| compound | space group | system | functional | remark | result | expt. |
|---|---|---|---|---|---|---|
| Fe$_6$IrSn | C2/m | - | HSE06 | - | average DOS within approximately ±0.4 eV of the Fermi level 0.254 states/eV per atom; electron spin polarization in an energy window around E$_F$ -8.27 %; maximum local spin moment 3.399 Bohr magnetons | - |
| Ta$_2$NbWS$_8$ | P3m1 | vanadium dopant on a Ta site (site 2 of 2), 1 out of 6 | r²SCAN+rVV10 | - | average DOS within approximately ±0.4 eV of the Fermi level 0.398 states/eV per atom; electron spin polarization in an energy window around E$_F$ -6.27 %; total spin magnetic moment of the cell 2.876 Bohr magnetons; maximum local spin moment 1.605 Bohr magnetons | - |
| B11 TiAu | P4/nmm | Ga$_{\mathrm{Ti}}$ defect, 1 out of 16 | HSE06 | - | substitution energy E$_{sub}$ 0.67 eV | - |
| WMo2C3 | P-62m | Ge substituting for C, 1 in 18 | r2SCAN | - | cell length a 5.093 Å; lattice parameter c 2.856 Å; average distance from the impurity site to the 6 nearest atoms 2.353 Å; volumetric strain based on volume per atom 3.151 % | - |
| WTiSi$_2$C$_4$(11-20) | P3m1 | 6.3 Å thin film | PET-MAD-S 1.6 (machine-learned potential) | - | surface energy σ 2.22 J/m^2 | - |
| CsBiSTe(11-20) | R3m | 6.5 Å thin film | LDA | - | ionization potential 4.69 eV | - |
| UPt | Cmcm | - | PBEsol | doubtful: this method may have relaxed the cell to another structure than the given one | mean atomic volume 20.2 Å³/atom | volume = 21.93 Å³/atom (diffraction) |
| Pb$_7$STe$_6$ | C2/m | - | r2SCAN | - | computed widest gap in the density of states around E$_F$ 0.942 eV; computed HOMO-LUMO gap 0.942 eV | - |
| CoPdHf$_3$Si$_4$ | Cm | - | rMS-RPBEl | - | average DOS within approximately ±0.4 eV of the Fermi level 0.463 states/eV per atom | - |
| ZrCu$_2$Si$_2$ | I4/mmm | - | SevenNet-0 (machine-learned potential) | - | G$_{Hill}$ 40.41 GPa; aggregate Young's modulus Y (VRH) 110.2 GPa; C11 164.7 GPa; C12 118.6 GPa; C13 107.0 GPa; C33 216.7 GPa | - |
| Ga$_3$As$_2$Sb(10-10) | P31m | 18.5 Å thin film | PBEsol | - | ionization potential 4.61 eV | - |
| AuCu$_5$Ga$_2$ | I4/mmm | neutral Au$_{\mathrm{Cu}}$ defect (next to 2 Au, 6 Cu and 4 Ga), 32-atom cell, μ$_i$ = μ$_i$(pure element) | HSE06 | doubtful: it includes the strain energy of another functional's geometry | formation energy E$_f$ 0.27 eV | - |
| Sc$_5$CO$_5$(100) | C2/m | 9.4 Å thin film | HSE06 | - | computed bandgap 0.00 eV | - |
| Pd2CuIn4 | R-3m | (10-11) surface, 7.3 Å film | HSE06 | doubtful: it includes the strain energy of another functional's geometry | surface energy σ 0.69 J/m^2 | - |
| ordered Ba$_{0.5}$Sr$_{0.5}$PdP(11-20) | P-3m1 | 8.3 Å thin film | MACE-MPA-0 (machine-learned potential) | - | surface energy σ 0.89 J/m^2 | - |
| La$_2$Ir$_2$Au | P2/m | - | r2SCAN | - | mean atomic volume 23.6 Å³/atom | - |
| RuIr3Co | - | (001) film, about 10 Å thick (on the ordered crystal's own axes), with Rh for the outermost Ir | PBEsol | - | average DOS within approximately ±0.2 eV of the Fermi level 1.272 states/eV per atom; electron spin polarization in an energy window around E$_F$ 0.61 %; maximum local spin moment 1.319 Bohr magnetons | - |
| In3Al3PAs5 | P1 | Sn substituting for P, 1 in 4 | PET-OMAD-S+D3(BJ) (machine-learned potential) | - | substitution energy E$_{sub}$ 1.66 eV | - |
| BaPtGe3 | I4mm | - | r2SCAN | - | cell length a 4.597 Å; lattice parameter c 10.25 Å; D$_{calc}$ 8.438 g cm⁻³; average nearest-neighbor distance ⟨d$_{NN}$⟩ 2.717 Å; shortest interatomic contact 2.539 Å | a = 4.564, c = 10.234 Å (293 K, Guinier powder XRD) |
| FeAlF6 | P-31c | - | HSE06 | - | computed widest gap in the density of states around E$_F$ 5.521 eV; computed HOMO-LUMO gap 5.521 eV; maximum local spin moment 4.301 Bohr magnetons | - |
| LaYO$_3$ | P3m1 | neutral v$_{\mathrm{La}}$ defect, 30-atom host supercell | PBEsol | - | total spin magnetic moment of the cell 2.999 Bohr magnetons; maximum local spin moment 0.239 Bohr magnetons | - |
| CuSn$_2$GaO$_4$ | C2/m | F$_{\mathrm{O}}$ defect (next to 1 Ga and 3 Sn), 1 out of 16 | PBEsol | - | substitution energy E$_{sub}$ 0.23 eV | - |
| Ta$_5$Rh(010) | Cmmm | 13.6 Å thin film | r2SCAN | - | computed bandgap 0.00 eV | - |
| In3Ga3S8 | Imm2 | neutral In vacancy (6-fold site), 28-atom cell, from the pure elements | PBEsol+D3(BJ) | doubtful: it includes the strain energy of another functional's geometry | formation energy E$_f$ 1.05 eV | - |
| CaV$_2$O$_5$ | Pmmn | - | TASK | not the ground state; doubtful | computed widest gap in the density of states around E$_F$ 1.731 eV | - |
| TaMoN(11-20) | R3m | 7.4 Å thin film | MACE-MPA-0 (machine-learned potential) | - | surface energy σ 2.18 J/m^2 | - |
| FeCo$_4$Pt$_5$ | Pmmm | - | PBEsol | - | longitudinal wave velocity of the polycrystalline aggregate 5.022 km/s; aggregate shear-wave velocity V$_S$ 2.733 km/s; Debye temperature from elastic constants 385.6 K | - |
| IrCo$_2$Ni(11-20) | P-6m2 | 7.8 Å thin film | r²SCAN+rVV10 | doubtful: it includes the strain energy of another functional's geometry | surface energy σ 2.86 J/m^2 | - |
| Sr2TiOsO6 | Fm-3m | neutral Sr vacancy, 40-atom cell, from the pure elements | PBEsol | doubtful | formation energy E$_f$ 4.89 eV | - |
| Rb$_2$NaAlH$_6$ | Fm-3m | neutral v$_{\mathrm{Na}}$ defect, 40-atom host supercell | HSE06 | - | computed widest gap in the density of states around E$_F$ 3.386 eV; computed HOMO-LUMO gap 0.000 eV | - |
| SrAuP | I-4m2 | (100) surface, 6.4 Å film | PBEsol | - | average DOS within approximately ±0.2 eV of the Fermi level 0.615 states/eV per atom | - |
| MgMnBi$_2$S$_4$Cl$_2$ | C2/m | - | PET-OMat-S (machine-learned potential) | not the ground state | softest optical mode frequency at q = 0 (negative if unstable) 34.42 cm⁻¹ | - |